DFT results

1. NaPdPtZn3 in P6/mmm, #191: DFT-r2SCAN energy of formation -0.4 eV per atom
2. Ba4Fe2Te5I4 in I4/m, #87: r2SCAN+rVV10 volume 37 Å³ per atom
3. RbBe2(BO3)F2 in R-3c, #167: DFT-r2SCAN energy of formation -3.0 eV per atom
4. GdNiSb in P63/mmc, #194: DFT-PBE energy of formation -0.8 eV per atom
5. CuSe2Br in P21/c, #14: HSE06 with spin-orbit coupling excess of the least direct gap over the band gap by HSE06 with spin-orbit coupling 0.03 eV, narrowing of HSE06's band gap by spin-orbit coupling 0.03 eV
6. CaAu3Ge in P4/nmm, #129: DFT-r2SCAN net moment 0.0 μB per atom
7. TlBiSe2 in R-3m, #166: a Pourbaix diagram (r2SCAN, with tabulated energies of ions and oxides) largest share of its atoms other than O and H that dissolve or leave as gas at pH 7 from −0.7 to 0.7 V 75 %, volume of the solids with oxygen that it turns into where it is least stable at pH 7 from −0.7 to 0.7 V, over its own 0.0, largest driving force to decompose in water at pH 7 from −0.7 to 0.7 V 0.54 eV per atom
8. CsRb2YBr6 in P21, #4: r2SCAN+rVV10 density 3.71 g/cm³, energy above competing phases 24 meV/atom, cohesive energy 3.67 eV/atom
9. LaBeAl in P-6m2, #187: DFT-r2SCAN net moment 0.3 μB per atom
10. Ba3CrSn2O9 in C2/m: r2SCAN+U volume 13 Å³ per atom
11. Ru2TiSb in I4/mmm, #139: r2SCAN+rVV10 density 10.07 g/cm³, energy above competing phases 82 meV/atom, cohesive energy 5.76 eV/atom, states at Fermi level 0.41 per eV per atom
12. ordered Li3Sb0.4As0.6 in Cmcm, #63: r2SCANh calculated least direct gap 1.42 eV, calculated band gap with spin-orbit coupling 1.19 eV, density 2.73 g/cm³, energy above competing phases 11 meV/atom
13. LiMn2SbO6 in R3, #146: DFT-r2SCAN density 5.21 g/cm³, cohesive energy 4.69 eV/atom
14. LiPbBr3 in R3c, #161: r2SCAN+rVV10 density 5.26 g/cm³, energy above competing phases 27 meV/atom, cohesive energy 3.13 eV/atom
15. NiVO(OH)4·H2O in P1: r2SCAN+U+rVV10 volume 7 Å³ per atom
16. PtBrCl in P-1, #2: r2SCAN+rVV10 density 7.16 g/cm³, cohesive energy 3.39 eV/atom
17. CaMn2PtO6 in Cmmm, #65: r2SCAN+U (remark: the magnetic order is undecided) net moment 0.6 μB per atom
18. ScZr2P3 in P-3m1, #164: DFT-r2SCAN net moment 0.0 μB per atom
19. Na2AuBi in Cmme, #67: r2SCAN+rVV10 density 6.93 g/cm³, energy above competing phases 38 meV/atom, cohesive energy 2.53 eV/atom
20. La6CoSi3 in C2/m, #12: DFT-r2SCAN density 5.84 g/cm³, energy above competing phases 51 meV/atom, cohesive energy 4.73 eV/atom, states at Fermi level 0.63 per eV per atom
21. ordered Cd0.5Zn0.5S in I-42d, #122: HSEsol calculated least direct gap 2.54 eV, density 4.61 g/cm³, energy above competing phases 7 meV/atom
22. NiTeO3·H2O in Cmc21: r2SCAN+U energy of formation -1.2 eV per atom
23. Ac2NiVO6 in C2/m, #12: r2SCAN+U net moment 0.3 μB per atom
24. CaIrP in I41md, #109: DFT-r2SCAN energy of formation -1.1 eV per atom